orthorhombic ScGeSe3 (Cmc2_1, no. 36) by r²SCAN -> ρ 4.73 g/cm^3, E_compound − E_competing phases 108 meV per atom, energy of cohesion 4.12 eV/atom, DOS(E_F) 0.23 per eV per atom
monoclinic Fe13Ge2 (C2/m, no. 12), (401) face by r²SCAN -> work function 4.7 eV
monoclinic MgBe2Se3 (Cc, no. 9), (22-1) face by r2SCAN+rVV10 -> γ_surf 0.8 J/m2
tetragonal TiAg3 (P4/nmm, no. 129) by derived from r2SCAN and from the RPA on the volume (on r2SCAN's orbitals) -> RPA-induced shrinkage 0.8 %
zircon-type YAsO4 (I41/amd) by AFQMC on cohesion (against r2SCAN) -> auxiliary-field quantum Monte Carlo correction to the cohesive energy 0.09 eV/atom
Ta2Fe3Ge (P63/mmc) by r²SCAN -> shear elastic modulus 105 GPa, Young's modulus (Y) 266 GPa
monoclinic Zr4AsTe5 (C2/m, no. 12) by r2SCAN+rVV10 -> cell volume per atom 27 Å³/atom
monoclinic ZnVP2S6 (C2, no. 5) by DFT (HSE06) -> E_g (HSE06 starting point for G₀W₀) 2.99 eV
tetragonal Ba2CuOsO6 (I4/mmm, no. 139), (101) face by r²SCAN -> γ_surf 0.6 J/m2
tetragonal FePd4 (I4/m, no. 87), (001) face by r²SCAN -> γ_surf 1.8 J/m2
tetragonal GdNi2P2 (I4/mmm, no. 139) by r²SCAN -> cell volume per atom 14 Å³/atom
tetragonal Cu2BeI4 (I-42m, no. 121) by r2SCAN+rVV10 -> shear elastic modulus 15 GPa, Young's modulus (Y) 39 GPa
tetragonal MnFeAl4 (P4/mmm, no. 123) by r2SCAN+DMFT at 600 K with a fixed double counting -> smaller of the magnetic-ion shares of the valence and conduction band edge states in DMFT, taken as 0 when no gap exists or a wide band sets it 0.00 %
delafossite CuGaO2 (R-3m) by r2SCAN+rVV10 -> net magnetic moment μ 0.0 Bohr magnetons per atom
monoclinic CoV2O6 by r2SCANh -> r2SCANh band gap 2.59 eV, difference between the direct and fundamental band gaps (r2SCANh) 0.00 eV
hexagonal Ba3ScB9O18 (P6_3/m, no. 176) by diffusion Monte Carlo on cohesion (with LDA's fixed nodes) -> cohesive energy E_coh from diffusion quantum Monte Carlo 6.65 eV/atom
rhombohedral AlSiTe (R-3m, no. 166) by r²SCAN -> ρ 3.61 g/cm^3, E_compound − E_competing phases 1 meV per atom, energy of cohesion 3.82 eV/atom
Hf2Ta2C3 (C2/m), (31-1) surface by r²SCAN -> work function 3.8 eV
orthorhombic Cs2PdBi2 (Cmcm, no. 63), (130) face by r²SCAN -> γ_surf 0.2 J/m2
In2AsP (P-4m2) by HSE06 -> cell volume per atom 27 Å³/atom
monoclinic Li2SnS3 (C2/c, no. 15) by HSE06 -> calculated E_gap 2.3 eV; vs experimental value: band gap = 2.38 eV
Ag2MgSnTe4 (I-42m) by fully quasi-harmonic phonons in HSE06 (with r2SCAN's k-mesh correction) -> mean linear thermal expansivity at room temperature from fully quasi-harmonic HSE06 phonons 8.4 ×10⁻⁶ K⁻¹
cubic SrIn2O4 (Fd-3m, no. 227) by r2SCAN+rVV10 -> bulk modulus B 132 GPa
NaGaTe2 (I4/mcm) by r2SCAN+rVV10 -> net magnetic moment μ 0.0 Bohr magnetons per atom
orthorhombic Mg2InPN4 (Pmn2_1, no. 31) by AFQMC on cohesion (against r2SCAN) -> auxiliary-field quantum Monte Carlo correction to the cohesive energy 0.03 eV/atom
monoclinic Li3Cu2O4 (C2/m, no. 12) by r²SCAN -> cell volume per atom 10 Å³/atom; vs experimental value: volume = 9.74 Å³/atom (diffraction)
rhombohedral MgMnO3 (R-3, no. 148) by r2SCAN+U -> bulk modulus B 182 GPa
orthorhombic LaAsTe (Pnma, no. 62) by r2SCAN+D4 -> bulk modulus B 62 GPa
tetragonal DyCr2Si2C (P4/mmm, no. 123) by PBEsol -> ρ 7.00 g/cm^3, DOS(E_F) 0.78 per eV per atom
rhombohedral Mg3Al2Se6 (R3, no. 146) by diffusion Monte Carlo on cohesion (with LDA's fixed nodes) -> cohesive energy E_coh from diffusion quantum Monte Carlo 3.75 eV/atom
rhombohedral ordered Hg0.2Cd0.8S (R3m, no. 160), (11-20) face by r2SCAN+rVV10 -> ionization energy 6.1 eV
trigonal ordered ZnTe0.8S0.2 (P3m1, no. 156) by r2SCAN+rVV10 -> net magnetic moment μ 0.0 Bohr magnetons per atom